Task: estimate the the study of a defect (r2SCAN, against HSE06's band edges) result for silver incorporated on the indium sublattice (Ag_In) in ZnIn2SnO6 in #146.
Answer: E_form (mid-gap Fermi level, growth conditions favoring the defect) 2.22 eV

Experimentally, GdScO3 (Pnma) has a density of 6.638 g/cm³ (perovskite, from unit-cell volume).
Task: estimate the DFT-r2SCAN result for perovskite GdScO3.
Answer: mass density 6.64 g cm⁻³, energy relative to the most stable decomposition products -6 meV per atom and E_coh 7.11 eV per atom

Task: estimate the DFT-r2SCAN result for GdIr3B2 (21-31) in #191.
Answer: surface energy γ 2.14 J m-2

Task: estimate the DFT-PBEsol result for Sc5Si4 (3 0 1) in #62.
Answer: vacuum work function 3.63 eV

Q: What does r2SCAN+rVV10 give for Ta4Ga2N (0 1 0) in #55?
A: The vacuum work function is 4.24 eV.

In experiments on Ag3PS4 (Pmn21), the optical gap is 2.43 eV (at room temperature, by diffuse reflectance).
Q: What does r2SCANh give for Ag3PS4 in #31?
A: The computed bandgap energy is 2.18 eV.

Task: estimate the DFT-r2SCAN result for YGeSi (0 4 1) in #63.
Answer: surface energy γ 0.79 J m-2

Task: estimate the an independent-particle absorption spectrum (r2SCAN+rVV10, shifted to HSE06's gap) result for AgHg2GaTe4 in #121 (gap: HSE06, wavelength: 589, thickness: 500).
Answer: computed blueshift of the optical absorption onset from the electronic band gap 0.06 eV, index of refraction at 589 nm 3.96 and Δn at 589 nm 0.033

Task: estimate the DFT-r2SCAN result for Re2Fe7 in #164.
Answer: largest site-resolved magnetic moment 2.79 μB, magnetization 1.87 T, spin polarization ratio at the Fermi energy (absolute value) 30 % and ferromagnetic stabilization energy relative to the lowest competing magnetic order 18 meV per magnetic atom

Q: What does r2SCAN+D4 give for ErPSe4 in #2 (remark: 4f moments left out)?
A: The net magnetization is 0.00 Bohr magnetons per atom.

Q: What does DFT-r2SCAN give for Lu2TiO5 (0 1 1) in #40?
A: The surface energy γ is 0.87 J m-2.

Q: What does DFT-r2SCAN give for Ta2Cu (1 1 6) in #139?
A: The vacuum work function is 4.13 eV.

Q: What does the study of a defect (r2SCAN, along one configuration coordinate) give for cobalt incorporated on the tin sublattice (Co_Sn) in SnS2 in #227?
A: The defect electron-phonon coupling strength (Huang-Rhys S) is 193.7.

Q: What does r2SCAN+rVV10 give for La6RuBi2 in #189?
A: The formation enthalpy is -0.68 eV per atom.

Task: estimate the DFT-HSE06 result for BiInO4 in #13.
Answer: computed minimum vertical gap between the valence and conduction bands 1.28 eV, computed band gap with SOC 1.31 eV and mass density 8.30 g cm⁻³

Q: What does DFT-r2SCAN give for ordered Ga0.5Al1.5O3 in #148?
A: The bulk modulus B0 is 251 GPa.

Task: estimate the r2SCAN+rVV10 result for Sc2SiSe in Cmcm.
Answer: mass density 4.30 g cm⁻³, energy relative to the most stable decomposition products 0 meV per atom, E_coh 5.38 eV per atom and density of states at the Fermi level 0.44 per eV per atom

Q: What does r2SCAN+rVV10 give for the (110) surface of Al2GeS in I-42d?
A: The ionization potential is 5.23 eV.

Q: What does r2SCAN+rVV10 give for Sr2PbO4 in #55?
A: The net magnetization is 0.00 Bohr magnetons per atom.

Q: What does DFT-r2SCAN give for Ta2CuGa3 (10-11) in #194?
A: The vacuum work function is 4.37 eV.

Task: estimate the DFT-r2SCAN result for Cu3SbS3 (0 0 1) in #19.
Answer: surface energy γ 0.37 J m-2

Q: What does DFT-r2SCAN give for SnTe5 (1 1 1) in #5?
A: The surface energy γ is 0.15 J m-2.

Task: estimate the the study of adsorption in HSE06+D4 (starting from r2SCAN+rVV10's structures) result for Ag2BeSiTe4 (1 1 0) in #82 (remark: at this coverage).
Answer: ΔE_ads of H (HSE06-D4) 0.42 eV

Q: What does r2SCAN+rVV10 give for ScGaO3 in #185?
A: The shear modulus of elasticity is 93 GPa and the modulus of elasticity is 241 GPa.